DFT results

[rSCAN] hafnium zirconium niobium nitride Hf2Zr2NbN5 (space group #166): cell volume per atom = 11.5 Å^3/atom
[DFT-LDA] ordered MoSSe0.5Te0.5 (space group #156), under biaxial strain of +3% in the (0001) plane, other dimensions fixed: energy relative to the unstrained structure = 26.39 meV/atom, mean in-plane stress σ_∥ (positive = tensile) = 6.905 GPa
[GW (G₀W₀@PBE)] aluminium antimonide, P = 0.5 GPa: calculated E_g (direct) = 2.143 eV [lab value: AlSb (F-43m) at ambient pressure: smallest direct gap 2.3 eV (300 K)]
[GGA-PBE] ordered ZnS0.25Se0.375Te0.375 (space group #25): cell volume per atom = 22.0 Å^3/atom
[MACE-MPA-0+D3(BJ) (machine-learned potential)] indium gallium oxide InGaO3 (space group #8) (remark: without LO-TO splitting): highest Γ-point phonon frequency = 714 cm-1
[DFT-LDA] palladium nickel telluride Pd5NiTe6 (space group #164): cell volume per atom = 20.1 Å^3/atom
[GFN1-xTB (tight binding)] titanium molybdenum nitride Ti4MoN5 (space group #12), (001) in-plane biaxial strain of -2%: energy relative to the unstrained structure = 7.977 meV/atom, mean in-plane stress σ_∥ (positive = tensile) = -6.843 GPa
[PET-MAD-S 1.6 (machine-learned potential)] NaAlNBr (space group #160), P = 3 GPa: cell volume per atom = 20.9 Å^3/atom
[r2SCAN meta-GGA] CsCl-type RuSi (space group Pm-3m): incompressibility = 283 GPa
[PET-OMat-S+D3(BJ) (machine-learned potential)] Al3As2Sb (space group P3m1), -4.5% biaxial strain in the (11-20) plane, other dimensions held (remark: without LO-TO splitting): highest Γ-point phonon frequency = 413 cm-1
[TPSS] Nb2CAs MAX phase (space group P63/mmc): average DOS within approximately ±0.2 eV of the Fermi level = 0.350 states/eV per atom
[HSE06 hybrid DFT] SbFeO3 (space group #160), ε_[0001] = +1.5%, uniaxial: magnetic moment per atom = 0.00 Bohr magnetons per atom
[GGA-PBEsol] Cd2SnSiO6 (space group R3): electron band mass = 0.21 m0
[PBE+D3(BJ)] NbPBr (space group #156): formation energy = -0.52 eV/atom
[GGA-PBE] hafnium niobium titanium oxide HfNbTi2O8 (space group #47): calculated VBM–CBM gap = 0.00 eV
[GGA-PBE] niobium tungsten oxide NbWO4 (space group #119), ε_[100] = +0.75%, uniaxial: calculated VBM–CBM gap = 0.00 eV
[GGA-PBEsol] Hg3Ga3Se2STe3, ultrathin sheet, keeping the In3Ga3Se2STe3 lattice: mean nearest-neighbour (NN) spacing = 2.594 Å, thickness between the outermost atoms = 5.410 Å, mean bond length between the Hg site and its 4 nearest neighbours = 2.823 Å
[PBE+U] rubidium holmium iron fluoride RbHoFeF6 (space group #74): formation energy = -3.52 eV/atom
[GGA-PBE] ordered W0.5Mo0.5O3 (space group #38), P = 6 GPa: cell volume per atom = 13.9 Å^3/atom
[rev-vdW-DF2] Sn6SSe5 (space group Amm2), -1% biaxial strain in the (001) plane: cell length a = 12.62 Å, unit-cell parameter b = 4.189 Å, unit-cell parameter c = 11.78 Å, calculated density = 6.074 g/cm^3, mean nearest-neighbour (NN) spacing = 2.731 Å, shortest center-to-vertex distance in the Sn coordination polyhedron = 2.616 Å
[WC] ZrSSe, ultrathin sheet (remark: doubtful): E_vac − E_CBM = 5.10 eV
[HSE06@PBE] ordered Sn0.25Ge0.75O2 (space group #3), ε_[001] = +1%, uniaxial: calculated E_g (direct) = 3.275 eV
[optB88-vdW] Ti3N2O3 (space group Cmcm): calculated VBM–CBM gap = 1.51 eV
[rVV10] SnMoS4 (space group P-6m2): formation energy = -0.49 eV/atom
[PBE+D3] ordered In0.5Ga0.5AlO3 (space group #8) (remark: doubtful): direction-averaged hole mass m_h (harmonic mean) = 4.536 m0
[DFT-LDA] YBiGaN3 (space group P3m1): electron band mass = 0.16 m0
[r2SCAN meta-GGA] CoPd intermetallic (space group #187): average DOS within approximately ±0.2 eV of the Fermi level = 0.892 states/eV per atom, Fermi-surface average of v_F = 3.702 10⁵ m/s, spin polarisation near the Fermi level = -72.50 %, maximum atom-resolved spin moment = 2.081 μ_B [lab value: Co0.5Pd0.5 (alloy, Fm-3m): ordered moment 1.97 μB (for Co, magnetic diffuse neutron scattering)]
[GGA-PBEsol] titanium vanadium ruthenium oxide TiV2RuO6 (space group #146): calculated VBM–CBM gap = 0.00 eV
[GGA-PBE] RuPd intermetallic (space group #221): formation energy = 0.51 eV/atom
[DFT-LDA] rock-salt NaCl (space group Fm-3m): electron band mass = 0.37 m0
[GGA-PBEsol] ordered WS0.5Se1.5, ultrathin sheet, biaxial strain ε_∥ = -0.5%: energy relative to the unstrained structure = 0.840 meV/atom, avg. in-plane σ_2D (tension > 0) = -0.812 N/m
[TPSS] CoPdNi2 intermetallic (space group #25): average DOS within approximately ±0.2 eV of the Fermi level = 1.347 states/eV per atom, Fermi-surface average of v_F = 2.239 10⁵ m/s, spin polarisation near the Fermi level = -77.93 %, maximum atom-resolved spin moment = 1.837 μ_B